Simulation summary

## cubic Be16Hf6B7 in #225
r2SCAN results
maximum phonon frequency ω_max at the Gamma point (no NAC): 730 1/cm
frequency of the lowest-lying optical mode: 33 1/cm
root-mean-square vibrational frequency: 418 1/cm

## vacancy-ordered double perovskite Rb2ZrCl6 in Fm-3m
r²SCAN+rVV10 results
maximum phonon frequency ω_max at the Gamma point (no NAC): 334 1/cm
frequency of the most intense Raman mode in the 120–400 cm⁻¹ range: 165 1/cm
absolute Raman efficiency of the dominant line in the 120–400 cm⁻¹ window: 299.6 10⁻⁹ per cm and steradian
combined scattering efficiency of all Raman peaks from 120 to 400 cm⁻¹ (longitudinal optical phonons omitted): 485.7 10⁻⁹ per cm and steradian
fraction of the full spectrum's integrated Raman intensity due to the strongest line from 120 to 400 cm⁻¹: 59 %

## cubic Pb2K2S3 in #199
r2SCAN results
maximum phonon frequency ω_max at the Gamma point (no NAC): 292 1/cm
strongest IR peak wavenumber: 210 1/cm
fraction of the total IR intensity in the strongest line: 52 %
IR intensity of the strongest mode: 1319 km/mol per formula unit
summed intensity of all IR-active modes per unit volume: 11.38 km/mol per Å³

## trigonal SrNa2Se2 in #164
r²SCAN+rVV10 results
maximum phonon frequency ω_max at the Gamma point (no NAC): 198 1/cm
scattering efficiency S of the strongest band at Raman shifts above 50 cm⁻¹: 33.4 10⁻⁹ per cm and steradian
total Raman efficiency S_tot for shifts above 50 cm⁻¹ without LO lines: 101.7 10⁻⁹ per cm and steradian
integrated intensity of the strongest Raman mode normalized to the total spectral area: 33 %

## Li2SbO(PO4) in P4/ncc, window: 120 400
r2SCAN results
maximum phonon frequency ω_max at the Gamma point (no NAC): 1111 1/cm

## cubic ThCs2Br6 in #225
r²SCAN+rVV10 results
maximum phonon frequency ω_max at the Gamma point (no NAC): 193 1/cm
frequency of the most intense Raman mode in the 120–400 cm⁻¹ range: 193 1/cm
absolute Raman efficiency of the dominant line in the 120–400 cm⁻¹ window: 182.2 10⁻⁹ per cm and steradian
combined scattering efficiency of all Raman peaks from 120 to 400 cm⁻¹ (longitudinal optical phonons omitted): 182.3 10⁻⁹ per cm and steradian
fraction of the full spectrum's integrated Raman intensity due to the strongest line from 120 to 400 cm⁻¹: 29 %

## orthorhombic TiMgB4 in #71
r2SCAN results
maximum phonon frequency ω_max at the Gamma point (no NAC): 840 1/cm
frequency of the lowest-lying optical mode: 260 1/cm
root-mean-square vibrational frequency: 539 1/cm

## CaGa2Br5Cl in P1
r²SCAN+rVV10 results
maximum phonon frequency ω_max at the Gamma point (no NAC): 333 1/cm
frequency of the most intense Raman mode in the 120–400 cm⁻¹ range: 176 1/cm
absolute Raman efficiency of the dominant line in the 120–400 cm⁻¹ window: 226.7 10⁻⁹ per cm and steradian
combined scattering efficiency of all Raman peaks from 120 to 400 cm⁻¹ (longitudinal optical phonons omitted): 550.0 10⁻⁹ per cm and steradian
fraction of the full spectrum's integrated Raman intensity due to the strongest line from 120 to 400 cm⁻¹: 23 %

## trigonal LaCaSrH7 in #156
r2SCAN results
maximum phonon frequency ω_max at the Gamma point (no NAC): 1138 1/cm
strongest IR peak wavenumber: 561 1/cm
fraction of the total IR intensity in the strongest line: 36 %
IR intensity of the strongest mode: 8896 km/mol per formula unit
summed intensity of all IR-active modes per unit volume: 186.30 km/mol per Å³

## orthorhombic SiS2 in #72
r²SCAN+rVV10 results
maximum phonon frequency ω_max at the Gamma point (no NAC): 623 1/cm
frequency of the most intense Raman mode in the 120–400 cm⁻¹ range: 144 1/cm
absolute Raman efficiency of the dominant line in the 120–400 cm⁻¹ window: 283.1 10⁻⁹ per cm and steradian
combined scattering efficiency of all Raman peaks from 120 to 400 cm⁻¹ (longitudinal optical phonons omitted): 524.3 10⁻⁹ per cm and steradian
fraction of the full spectrum's integrated Raman intensity due to the strongest line from 120 to 400 cm⁻¹: 22 %
experiment: highest zone-centre phonon = 630 cm⁻¹ (bulk chain structure of edge-sharing tetrahedra, Raman)

## tetragonal In4Au4K in #137
r²SCAN+rVV10 results
maximum phonon frequency ω_max at the Gamma point (no NAC): 179 1/cm
frequency of the lowest-lying optical mode: -10 1/cm

## tetragonal Ca2LiBC2 in #136
r2SCAN results
maximum phonon frequency ω_max at the Gamma point (no NAC): 1286 1/cm
strongest IR peak wavenumber: 1286 1/cm
fraction of the total IR intensity in the strongest line: 50 %
IR intensity of the strongest mode: 4109 km/mol per formula unit
summed intensity of all IR-active modes per unit volume: 89.32 km/mol per Å³

## trigonal Si2O3I2 in #150
r²SCAN+rVV10 results
maximum phonon frequency ω_max at the Gamma point (no NAC): 1101 1/cm
frequency of the most intense Raman mode in the 120–400 cm⁻¹ range: 142 1/cm
absolute Raman efficiency of the dominant line in the 120–400 cm⁻¹ window: 236.7 10⁻⁹ per cm and steradian
combined scattering efficiency of all Raman peaks from 120 to 400 cm⁻¹ (longitudinal optical phonons omitted): 320.5 10⁻⁹ per cm and steradian
fraction of the full spectrum's integrated Raman intensity due to the strongest line from 120 to 400 cm⁻¹: 38 %

## orthorhombic InKCl4 in #52
r2SCAN results
maximum phonon frequency ω_max at the Gamma point (no NAC): 340 1/cm
frequency of the most intense Raman mode in the 120–400 cm⁻¹ range: 310 1/cm
absolute Raman efficiency of the dominant line in the 120–400 cm⁻¹ window: 121.2 10⁻⁹ per cm and steradian
combined scattering efficiency of all Raman peaks from 120 to 400 cm⁻¹ (longitudinal optical phonons omitted): 285.4 10⁻⁹ per cm and steradian
fraction of the full spectrum's integrated Raman intensity due to the strongest line from 120 to 400 cm⁻¹: 24 %

## rhombohedral PbZrB2O6 in #148
r2SCAN results
maximum phonon frequency ω_max at the Gamma point (no NAC): 1240 1/cm
frequency of the most intense Raman mode in the 120–400 cm⁻¹ range: 370 1/cm
absolute Raman efficiency of the dominant line in the 120–400 cm⁻¹ window: 121.0 10⁻⁹ per cm and steradian
combined scattering efficiency of all Raman peaks from 120 to 400 cm⁻¹ (longitudinal optical phonons omitted): 166.2 10⁻⁹ per cm and steradian
fraction of the full spectrum's integrated Raman intensity due to the strongest line from 120 to 400 cm⁻¹: 32 %

## RbClF4 in I4/mcm
r²SCAN+rVV10 results
maximum phonon frequency ω_max at the Gamma point (no NAC): 539 1/cm
frequency of the most intense Raman mode in the 120–400 cm⁻¹ range: 395 1/cm
absolute Raman efficiency of the dominant line in the 120–400 cm⁻¹ window: 116.0 10⁻⁹ per cm and steradian
combined scattering efficiency of all Raman peaks from 120 to 400 cm⁻¹ (longitudinal optical phonons omitted): 355.1 10⁻⁹ per cm and steradian
fraction of the full spectrum's integrated Raman intensity due to the strongest line from 120 to 400 cm⁻¹: 21 %